At the r2SCAN meta-GGA level, CuGe2P3 in Imm2 shows a volume of 19.1 Å³/atom.

At the r2SCAN+rVV10 level, LaPO4 in P6222 shows a volume of 16.1 Å³/atom. Measurements on LaPO4 (P21/c) find a volume of 12.79 Å³/atom (diffraction).